InAl$_{3}$La$_{4}$ in C2/m, No. 12 / rev-vdW-DF2 / mean density of states in a window of roughly ±0.2 eV centred on E$_{F}$ 0.572 states/eV per atom
rock-salt YP in Fm-3m / PET-MAD-S 1.6 (machine-learned potential) / V/N 23.0 Å3/atom; vs lab value: volume = 22.57 Å³/atom (diffraction)
Lu2CCl2 in R-3m, at 1 GPa / HSE06+D3 / computed min. direct gap 1.887 eV / harmonic average of the effective mass of holes over crystal directions 0.915 mₑ
In$_{2}$Al$_{6}$N in Fm$\bar{3}$m, No. 225 / DFT (PBEsol) / D$_{calc}$ 4.456 g cm⁻³ / avg. NN distance r$_{NN}$ 2.294 angstrom / unit-cell parameter a 8.455 angstrom / mean radius of the first coordination shell around the aluminum site 2.096 angstrom
C$_{5}$H$_{6}$O$_{2}$ in P2$_{1}$/c, No. 14, 3 GPa / r²SCAN+D3(BJ) / lowest optical-branch frequency at the BZ center (negative for an imaginary mode) 60.27 cm^-1
Bi$_{2}$Zn$_{2}$Cd in P$\bar{3}$m1, No. 164 / DFT (r2SCAN) / mean density of states in a window of roughly ±0.2 eV centred on E$_{F}$ 0.278 states/eV per atom
Al$_{8}$Ni$_{2}$PtIrAg$_{4}$ in Fmm2, No. 42 / MACE-MPA-0 (machine-learned potential) / V/N 15.2 Å3/atom
V4AuAlB2 in P-6m2, on the lattice of V4AuAlC2 / DFT (PBEsol) / mean density of states in a window of roughly ±0.2 eV centred on E$_{F}$ 0.439 states/eV per atom / VRH shear modulus G 110.0 GPa / Hill-averaged Young's modulus 281.9 GPa / stiffness matrix element C11 344.7 GPa / stiffness matrix element C12 148.8 GPa / stiffness matrix element C13 144.2 GPa
Mo3NbW2Ag2 in Pmm2, at 3 GPa / hybrid DFT (HSE06) (remark: doubtful: it relaxed to a cell whose proportions differ from the given one's by over 8%) / mean density of states in a window of roughly ±0.2 eV centred on E$_{F}$ 0.636 states/eV per atom
TiZrMg$_{2}$O$_{6}$ in R3, No. 146, (11$\bar{2}$0)-plane biaxial strain: +2.4% / MVS / computed band gap 3.85 eV
Ni$_{2}$Cu$_{4}$SiGeO$_{10}$ in Cm, No. 8, +2.25% [001] uniaxial strain / DFT (r2SCAN) / largest local spin magnetic moment μ$_{spin}$ 1.696 μB / elastic strain energy 3.684 meV per atom / uniaxial normal stress (compression negative) 4.573 GPa
FeSiAl in I4mm, No. 107 / DFT (PBEsol) / D$_{calc}$ 5.116 g cm⁻³ / avg. NN distance r$_{NN}$ 2.432 angstrom / unit-cell parameter a 3.039 angstrom / c 7.795 angstrom / average nearest-neighbor distance at the 10-coordinate Si site 2.526 angstrom